## (100)-oriented ordered Hf0.5Zr0.5O2 surface (space group Pmmn), film 3.5 angstroms in thickness
HSE06@PBE results
calculated minimum direct band gap: 5.567 eV

## ordered Hf0.5Zr0.5S2 (space group C2/m), two-dimensional crystal, 2-layer
r2SCAN+rVV10 results
calculated minimum direct band gap: 1.352 eV

## (010)-oriented InGaPAs surface (space group Cm), film 8.3 angstroms in thickness
HSE06@PBE results
calculated minimum direct band gap: 1.749 eV

## SnGeSSe (space group Pmc21), two-dimensional crystal, 2-layer
HSE06@PBE results
calculated minimum direct band gap: 1.867 eV

## (010)-oriented ordered Sn0.5Si0.5O2 surface (space group Cmmm), film 6.4 angstroms in thickness
DFT (PBE) results
calculated minimum direct band gap: 1.712 eV

## (100)-oriented Ga2AlAsSb2 surface (space group Imm2), film 6.4 angstroms in thickness
HSE06@PBE results
calculated minimum direct band gap: 0.904 eV

## (100)-oriented rutile TiO2 surface, film 9.2 angstroms in thickness
RPBE results
calculated minimum direct band gap: 2.422 eV
experimental value: bulk TiO2 (rutile, P42/mnm): smallest direct gap = 3.2 eV

## (100)-oriented SnSi2Ge3 surface (space group I-4m2), H-terminated 6.1 Å slab
HSE06 hybrid DFT results
calculated minimum direct band gap: 1.745 eV

## GeSiN2O (space group Cm), (010) surface, 6.0 Å film
PBE+D3(BJ) results
calculated minimum direct band gap: 1.684 eV

## Ga4AlP5 (space group Imm2)
DFT (PBE) results
calculated minimum direct band gap: 1.769 eV

## (001)-oriented ordered Ge0.5Si0.5O2 surface (space group P21/c), film 9.4 angstroms in thickness
r2SCAN meta-GGA results
calculated minimum direct band gap: 3.268 eV

## (11-20)-oriented NaBiF4 surface (space group R-3m), film 8.0 angstroms in thickness
HSE06@PBE results
calculated minimum direct band gap: 5.850 eV

## (100)-oriented ordered Ge0.8Si0.2 surface (space group C2/m), H-terminated 11.6 Å slab
HSE06@PBE results
calculated minimum direct band gap: 1.616 eV
experimental value: Ge0.8Si0.2 (hexagonal (lonsdaleite, 2H) random alloy, P63/mmc): band gap = 0.57 eV (nanostructure, 4 K, photoluminescence)

## alpha-PbF2 (space group Pnma), (010) surface, 7.7 Å film
PBE0@PBE results
calculated minimum direct band gap: 6.475 eV
experimental value: bulk PbF2 (Fm-3m): band gap = 5.84 eV (298 K, reflectance)

## (111)-oriented antifluorite Na2Te surface, film 16.4 angstroms in thickness
PBE0@PBE results
calculated minimum direct band gap: 3.707 eV

## Sb2Te3 (space group R-3m), two-dimensional crystal, 2-layer
DFT-LDA results
calculated minimum direct band gap: 0.395 eV

## (10-10)-oriented CsTlI2 surface (space group P-3m1), film 9.0 angstroms in thickness
HSE06@PBE results
calculated minimum direct band gap: 3.784 eV

## α-SnO (space group P4/nmm), two-dimensional crystal, 1-layer
rev-vdW-DF2 results
calculated minimum direct band gap: 3.118 eV
experimental value: bulk SnO (P4/nmm): smallest direct gap = 2.27 eV

## In2Ga2P3Bi (space group Cm), (010) surface, 8.2 Å film
DFT (PBEsol) results
calculated minimum direct band gap: 1.029 eV

## (11-20)-oriented ordered Si0.5Ge0.25Sn0.25 surface (space group P3m1), H-terminated 6.1 Å slab
DFT (PBEsol) results
calculated minimum direct band gap: 2.311 eV

## ZrO2 (space group P42/nmc)
HSE06@PBE results
calculated minimum direct band gap: 6.187 eV
experimental value: ZrO2 (tetragonal, P42/nmc): smallest direct gap = 5.87 eV (film, nanostructure, 5 nm layers in Al2O3 nanolaminate, Al2O3 absorption subtracted, optical transmission and reflection)

## (11-20)-oriented CuPt-ordered Ga0.5Al0.5As surface, film 4.0 angstroms in thickness
HSE06@PBE results
calculated minimum direct band gap: 2.559 eV

## ZnSe, (110)-oriented film, thickness: approx. 8 Å
PBEsol+D3(BJ) results
calculated minimum direct band gap: 1.905 eV

## MgO, (001)-oriented film, thickness: approx. 10 Å
HSE06 hybrid DFT results
calculated minimum direct band gap: 4.965 eV